Calculated properties

Within HSE06@PBE, Suzuki-type Li6MgBr8 (space group Fm-3m, cubic) is found to have a calculated lowest direct bandgap of 5.983 eV. Zr3NbO8 (space group Pmmm) was studied in SevenNet-l3i5 (machine-learned potential), where its enthalpy of formation equals -3.0 eV/atom. Within GGA-PBE, orthorhombic ordered Zr0.75Ti0.25Se2 (space group Amm2, orthorhombic) (remark: doubtful) is found to have a m_e* of 1.30 m0. trigonal GaBP2 (space group P3m1, trigonal) was studied in PET-OMAD-S (machine-learned potential), where its enthalpy of formation equals -0.2 eV/atom. Experimentally, Mo (Im-3m) has a product of resistivity and mean free path of 6.2 10⁻¹⁶ Ω m² (film, 295 K, by Fuchs' model, Fuchs-Sondheimer fit of resistivity against thickness). Experimentally, Mo (Im-3m) at ambient pressure has a plasma energy of 7.2 eV (295 K, Drude fit). body-centered cubic molybdenum (at 10 GPa) was studied in r2SCAN+rVV10, where its DOS within ~0.2 eV of E_F equals 0.551 states/eV per atom, its mean Fermi velocity ⟨v_F⟩ equals 8.682 10⁵ m/s, its direction-averaged Drude plasma frequency equals 9.029 eV and its direction-averaged ρλ equals 5.977 10⁻¹⁶ Ω m². Within PBE+D3(BJ), rhombohedral PbSnP2 (space group R3m, rhombohedral) (+4.5% biaxial strain in the (0001) plane, other dimensions held) (remark: doubtful) is found to have a strain-induced change in total energy of 29.76 meV atom⁻¹. Within Stillinger-Weber (force field), trigonal Cd3S2Te (space group P3m1, trigonal) is found to have a V/N of 28 Å³ per atom. orthorhombic ordered LaSi0.5Ge0.5 (space group Pmn21, orthorhombic) was studied in LDA, where its enthalpy of formation equals -0.8 eV/atom.